Crystal & Space group & Case & lab value & Functional & Result \\
\hline
Nd$_{2}$NCl & P6$_{3}$/mmc, #194 & - & - & r²SCAN & formation energy -1.8 eV/atom \\
m-LaVO$_{4}$ & - & - & band gap = 3.4 eV (monoclinic monazite, powder, 300 K, diffuse reflectance) & HSE06 & computed least direct gap 5.25 eV; computed band gap with spin-orbit coupling 5.15 eV \\
Ag$_{5}$Zn$_{4}$ & I4/mmm, #139 & - & - & r²SCAN & resistivity at 300 K of a square wire 8 nm wide in r2SCAN, with any correction for spin-orbit coupling 15.0 μΩ cm; Drude lifetime of the electrons at 300 K in r2SCAN, with any correction for spin-orbit coupling 10.0 fs; phonon-limited resistivity at 77 K by Ziman's formula in r2SCAN, with any correction for spin-orbit coupling 1.33 μΩ cm; plasma energy in r2SCAN, with any correction for spin-orbit coupling 8.81 eV; rise of the phonon-limited resistivity with temperature at 300 K in r2SCAN, with any correction for spin-orbit coupling 0.344 % per K; ratio of the highest to the lowest resistivity by direction 1.07 \\
Zr$_{3}$GaC$_{2}$ & P6$_{3}$/mmc, #194 & (10-10) facet & - & r²SCAN & work function 3.4 eV \\
NaSrP & P-62m, #189 & temperature: 300, bands: hse06, carriers: electrons, doping: 19 & - & strained cells' levels (r2SCAN, without spin-orbit coupling) & electrons' deformation potential 2.6 eV \\
NaCl-type LaP & - & - & - & r2SCAN, quasi-harmonic to first order & mean linear thermal expansion at 300 K by r2SCAN 8.8 10⁻⁶/K; mean linear thermal expansion from 300 to 1000 K by r2SCAN 9.1 10⁻⁶/K; mean Grüneisen parameter at 300 K by r2SCAN 1.421; thermal pressure coefficient at 300 K by r2SCAN 1.99 MPa/K \\
Cr$_{3}$B$_{4}$ & Immm, #71 & - & volume = 8.20 Å³/atom (diffraction) & r²SCAN & volume 8 Å³/atom \\
GdVO$_{4}$ & I4$_{1}$/amd, #141 & - & - & Boltzmann equation in r2SCAN & mean width of the phonons, as a share of their frequency, in r2SCAN at 300 K 2.0 % \\